Computed values

Y15WPt16P16 (Fmm2) was studied in r2SCAN, where its density equals 9.49 g/cm³.

Within r2SCAN, a (01-13) slab of dizirconium carbide (Zr<sub>2</sub>C) (P-3m1) is found to have a surface energy of 1.75 J/m2.

The (0001) surface of Cs2Pd2Ag (R-3m) was studied in RPBE, where its adsorption energy of H by RPBE equals 0.19 eV, its adsorption energy of S by RPBE equals -0.851 eV and its adsorption energy of H less that of S by RPBE equals 1.04 eV.

Within r2SCAN, NiRhP (nickel rhodium phosphide) (P4/nmm) is found to have a volume of 11.8 Å³/atom.

Within HSE06, Bi<sub>2</sub>GeO<sub>5</sub> (Cmc2<sub>1</sub>) is found to have a calculated least direct gap of 3.90 eV and a calculated band gap with spin-orbit coupling of 3.47 eV. In the lab, Bi2GeO5 (orthorhombic, Cmc21) shows an optical gap of 3.35 eV (powder, nanostructure, from absorption edge near 370 nm, nanosheet microflowers, UV-vis diffuse reflectance).

MgCd<sub>2</sub>O<sub>3</sub> (magnesium cadmium oxide) (P-3m1) was studied in r2SCAN, where its hole self-trapping energy equals 0.131 eV and its depth of the self-trapped hole's level equals 0.79 eV.

tetragonal yttrium oxide fluoride was studied in HSE06, where its calculated band gap equals 6.64 eV. In the lab, YOF (R-3m) shows a band gap of 7.2 eV (powder).

Within r2SCAN, the intermetallic Rh<sub>2</sub>HfAl (100) surface (I4/mmm) is found to have a work function of 4.30 eV.

Be at an interstitial site (Be<sub>i</sub>) in ordered NiGe<sub>0.25</sub>Si<sub>0.75</sub> (P2<sub>1</sub>/m) was studied in r2SCAN, where its binding energy of one added Be atom equals -0.79 eV, its volume that one added Be atom takes up equals 8.1 Å³ and its change of the cell's net moment with one Be atom added equals 0.00 μB.

CaGd<sub>2</sub>Te<sub>4</sub> (calcium gadolinium telluride) (P2/m) was studied in r²SCAN+rVV10, where its shear modulus equals 24 GPa and its Young's modulus equals 58 GPa.

RuNbO<sub>4</sub> (ruthenium niobium oxide) (I4<sub>1</sub>md) was studied in r2SCAN, where its volume equals 11.2 Å³/atom.

Within r²SCAN (on a learned potential's structures, which DFT didn't relax again where its forces were small, with any size correction from that potential's own relaxations), Mg<sub>2</sub>ZnO<sub>3</sub> (magnesium zinc oxide) (P-3m1) (remark: here with no correction for the supercell's size) is found to have a migration barrier for interstitial Cu along the easiest path of 0.135 eV.

Within HSE06, CsErMgTe<sub>3</sub> (cesium erbium magnesium telluride) (Cmcm) (remark: 4f levels left out) is found to have a calculated least direct gap of 2.55 eV and a calculated band gap with spin-orbit coupling of 2.19 eV.

TmCo2Ge2 (I4/mmm) was studied in r2SCAN, where its volume equals 15.3 Å³/atom.

intermetallic Mo<sub>16</sub>CoNi<sub>31</sub> (Fmm2) was studied in r2SCAN (remark: the magnetic order is undecided), where its largest atomic moment equals 1.22 μB, its magnetisation equals 0.00 T, its size of the spin polarisation at Fermi level equals 0.00 % and its lead of parallel spins over the best other order equals -2 meV per magnetic atom.

Within r2SCAN, the (100) surface of Ho2Pd2Pb (P4/mbm) is found to have a work function of 3.24 eV.

Within r²SCAN+U, scaled to measurement, calcium metatantalate (CaTa<sub>2</sub>O<sub>6</sub>) (P-31m) is found to have an energy of Mn²⁺'s emission from r2SCAN+U of 2.43 eV.

Within DD-RSH-CAM with spin-orbit coupling, potassium triniobate (KNb<sub>3</sub>O<sub>8</sub>) (P2<sub>1</sub>/m) is found to have a calculated excess of the least direct gap over the band gap by DD-RSH-CAM of 0.07 eV.

beryllium arsenide (Be<sub>3</sub>As<sub>2</sub>) (Ia-3) was studied in r²SCAN+rVV10, where its shear modulus equals 65 GPa and its Young's modulus equals 155 GPa.

Y<sub>3</sub>U<sub>2</sub>O<sub>10</sub> (yttrium uranium oxide) (C2/m) was studied in r2SCAN, where its mean surface energy of the equilibrium shape equals 0.857 J/m², its share of the equilibrium shape on its main form of face equals 58 %, its flatness of the equilibrium shape equals 1.08, its elongation of the equilibrium shape equals 1.14, its sphericity of the equilibrium shape equals 0.84 and its formation energy of a 5 nm particle equals -3.662 eV per atom.

ZnZr<sub>32</sub>Te<sub>31</sub> (zinc zirconium telluride) (Cm) was studied in r2SCAN, where its density equals 7.30 g/cm³, its energy above competing phases equals 50 meV/atom, its cohesive energy equals 4.94 eV/atom and its states at Fermi level equals 0.41 per eV per atom.

Within r2SCAN, U<sub>6</sub>Ni<sub>3</sub>Cu<sub>3</sub>Sb<sub>8</sub> (uranium nickel copper antimonide) (C2) (remark: 23% if the elements aren't told apart) is found to have a share of the equilibrium shape on its main form of face of 16 %.

Within DD-r²SCANH with spin-orbit coupling, Ag<sub>3</sub>CuTa<sub>12</sub>O<sub>32</sub> (silver copper tantalum oxide) (P222) is found to have a calculated band gap of 2.87 eV.

SrAg<sub>3</sub>As<sub>2</sub> (strontium silver arsenide) (P-3m1) was studied in r²SCAN+rVV10, where its calculated band gap equals 0.00 eV.